DFT results

As4Se3 (space group No. 166), under uniaxial strain of -0.75% in the [1-100] direction by r2SCAN+D3(BJ) -> volume per atom 22.8 Å^3/atom
GeP2 (space group No. 205), at 16 GPa by PBEsol -> average DOS within approximately ±0.4 eV of the Fermi level 0.184 states/eV per atom
ordered AlAs0.2Sb0.8 (space group No. 44) by PET-MAD-S 1.6 (machine-learned potential) -> volume per atom 28.1 Å^3/atom
InAg2 (space group No. 63), +1.5% (001) biaxial strain by HISS (remark: doubtful) -> total energy per atom referenced to zero strain 3.444 meV/atom
Ni2PtSi4 (space group No. 166), at 3 GPa by HSE06 -> volume per atom 13.3 Å^3/atom
Zn3Pd2 (space group No. 164) by optB88-vdW -> average DOS within approximately ±0.2 eV of the Fermi level 0.366 states/eV per atom
Co2BaGeP (space group No. 107) by MACE-MPA-0 (machine-learned potential) -> compression modulus 80 GPa
CsRbHCl (space group R3m), -0.8% biaxial strain in the (0001) plane by TPSS -> theoretical E_gap 3.77 eV
MoV2O8 (space group No. 35), under uniaxial strain of -2.25% in the [010] direction by PBEsol -> volume per atom 13.0 Å^3/atom; vs experiment: unstrained MoV2O8 (Cmm2): volume = 13.18 Å³/atom (diffraction)
Bi2MgSr2 (space group No. 36) by r2SCAN+SOC -> direction-averaged hole mass m_h (harmonic mean) 0.177 m_e
TaSc2LiO6 (space group No. 146), +2.25% (0001) biaxial strain by PBEsol -> frequency of the lowest Γ-point optical mode (negative values denote imaginary frequencies) 151.7 1/cm
MgPbSe2 (space group P-3m1) by SCAN -> direction-averaged hole mass m_h (harmonic mean) 0.278 m_e
AgScSe2 (space group No. 113) by LDA -> volume per atom 20.2 Å^3/atom
Fe3Ge (space group No. 225), +3% (110) biaxial strain by r2SCAN+rVV10 -> average DOS within approximately ±0.2 eV of the Fermi level 0.681 states/eV per atom, Fermi velocity averaged over the Fermi surface 3.889 10⁵ m/s, spin polarization around the Fermi energy -47.15 %, maximum local spin moment 2.713 Bohr magnetons; vs experiment: unstrained Fe3Ge (Pm-3m): ordered moment = 2.2 μB (for Fe, by magnetisation measurements)
BiScS3 (space group No. 161) by r²SCAN (remark: without LO-TO splitting) -> highest Γ-point phonon frequency 341 1/cm
Mn2C (space group No. 140), at the lattice parameters of Mn2B by r²SCAN -> net magnetization 1.30 μB per atom
ZnW4GeC2 (space group No. 187) by TM -> average DOS within approximately ±0.2 eV of the Fermi level 0.450 states/eV per atom
GaAl4N4As (space group No. 44) by PET-MAD-S 1.6 (machine-learned potential) -> formation energy per atom -1.05 eV atom⁻¹
Hg7S2Se2Te3 (space group No. 12) by r²SCAN -> density 9.516 g/cm3, nearest-neighbor distance averaged over all atoms 2.809 Å, length of lattice vector a 18.30 Å, b lattice parameter 4.047 Å, lattice parameter c 10.24 Å, lattice parameter β (conventional cell) 112.5 °
Sn3TeSe5 (space group No. 146) by LDA -> formation energy per atom -0.27 eV atom⁻¹
WPbO4 (space group No. 63) by MS-B86bl -> formation energy per atom -1.64 eV atom⁻¹; vs experiment: WPbO4 (I41/a): formation enthalpy = -1121 kJ/mol (298 K)
ordered Cs1.5Rb0.5CuAs0.5P0.5 (space group No. 6) by r²SCAN -> mean separation ⟨d⟩ between arsenic and its 2 closest neighbors 2.340 Å, mean separation ⟨d⟩ between phosphorus and its 2 closest neighbors 2.206 Å
Ca8BaAs6 (space group No. 148) by PBEsol -> direction-averaged hole mass m_h (harmonic mean) 0.468 m_e, modulus of rigidity (Hill average) 19.24 GPa, Hill Young's modulus E_H 49.42 GPa, elastic tensor component C11 71.85 GPa, elastic tensor component C12 34.13 GPa
ordered Mg0.5Cd0.5O (space group No. 160) by LDA -> conduction-band effective mass 0.19 m_e